PBE predicts that hexagonal MoCrC<sub>2</sub> (P6<sub>3</sub>/mmc) (-3% (0001) biaxial strain) (remark: doubtful: the average over energy may be far from the value at the Fermi level itself, and can even change the other way) has a density of states within about 0.2 eV of the Fermi level of 0.310 states/eV per atom.
AM05 gives tetragonal MoPt (P4/mmm) (in the unit cell of CoPt) a density of states within about 0.2 eV of the Fermi level of 1.084 states/eV per atom and a mean Fermi velocity of 4.286 10⁵ m/s.
PBEsol predicts that rhombohedral YAlO<sub>3</sub> (R-3) (under 4.5 GPa pressure) has a theoretical band gap of 4.74 eV.
PBEsol gives orthorhombic LiCaN (Pnma) (-2% (001) biaxial strain) a static permittivity of 12.9.
RPBE gives BVC2 (P63mc) a lowest optical phonon at the zone centre (negative if imaginary) of -36.87 cm⁻¹.
r²SCAN predicts that RuMo2Si6 (P-3m1) (at 1.5 GPa) has a lattice constant a of 3.647 Å, a lattice constant c of 11.86 Å, a density of 5.611 g/cm³, a mean distance to the nearest neighbour of 2.452 Å, a shortest distance from Ru to its first shell of neighbours of 2.424 Å and a longest distance from Ru to its first shell of neighbours of 2.435 Å.
Stillinger-Weber (force field) predicts that hexagonal Zn<sub>2</sub>SeS (P6<sub>3</sub>mc) (P3m1-type order, 50% pairs of dissimilar atoms) has a volume of 21.4 Å³ per atom.
rev-vdW-DF2 predicts that thiogallate-type CdAl<sub>2</sub>S<sub>4</sub> (-1% (110) biaxial strain) has an energy relative to the unstrained cell of 1.186 meV/atom and a mean in-plane stress, positive in tension of -0.854 GPa.
PBE predicts that Co₂Ag₂AlBi (P3m1) has an energy of formation of 0.18 eV per atom.
PBE predicts that hexagonal Cu<sub>2</sub>SSe (P-6m2) (under 12 GPa pressure) has a density of states within about 0.4 eV of the Fermi level of 0.301 states/eV per atom.
r²SCAN predicts that monoclinic LuScSi<sub>2</sub>O<sub>7</sub> (C2) (C2-type order, 100% pairs of dissimilar atoms) has a theoretical band gap of 5.26 eV.
revPBE predicts that tetragonal TaRhCo<sub>2</sub> (P4/mmm) has a density of states within about 0.2 eV of the Fermi level of 0.894 states/eV per atom and a mean Fermi velocity of 2.929 10⁵ m/s.
PET-MAD-S 1.6 (machine-learned potential) gives Ru (+0.75% (0001) biaxial strain) an energy relative to the unstrained cell of 2.562 meV/atom and a mean in-plane stress, positive in tension of 3.979 GPa.
PBE+SOC predicts that NaBrF2 (R-3m) has a volume of 19.5 Å³ per atom.
PET-OMat-S (machine-learned potential) predicts that YMn2Sb2 (P-3m1) has an elastic constant C44 of 1.52 GPa and a Poisson's ratio (Hill average) of 0.420.
LDA predicts that Ga5AlN6 (P3m1) has a mean electron mass of 0.20 electron masses.
PET-MAD-S 1.6 (machine-learned potential) gives monoclinic W<sub>3</sub>Ti<sub>2</sub> (C2/m) (remark: without LO-TO splitting) a top optical phonon of 260 cm⁻¹.
PBE predicts that monoclinic Sr<sub>2</sub>InNbN<sub>4</sub> (C2/m) has a mean electron mass of 0.35 electron masses.
MACE-MPA-0 (machine-learned potential) gives Cs4ZnPAs (R3m) a lowest optical phonon at the zone centre (negative if imaginary) of 23.33 cm⁻¹.
LDA (VWN) predicts that trigonal SnPtS<sub>4</sub> (P3m1) has a mean electron mass of 0.53 electron masses.
PW91 predicts that rhombohedral PtNi<sub>4</sub> (R-3m) (+2% (0001) biaxial strain) has a net moment of 0.59 μB per atom.
PBE predicts that tetragonal MnGa<sub>2</sub>Se<sub>4</sub> (I-42m) has a largest spin moment on one atom of 4.075 μB. Experimentally, MnGa2Se4 (I-4) has an ordered moment of 4.8 μB (for Mn, neutron powder diffraction at 4.2 and 3 K).
PBEsol gives hexagonal Ti<sub>3</sub>Al (P6<sub>3</sub>/mmc) ([0001], [1-100] shear strain component = +1.2%) (remark: without LO-TO splitting) a top optical phonon of 323 cm⁻¹.
r²SCAN+D3(BJ) predicts that H4CaMgO4 (C2/m) has a lowest optical phonon at the zone centre (negative if imaginary) of -317.0 cm⁻¹.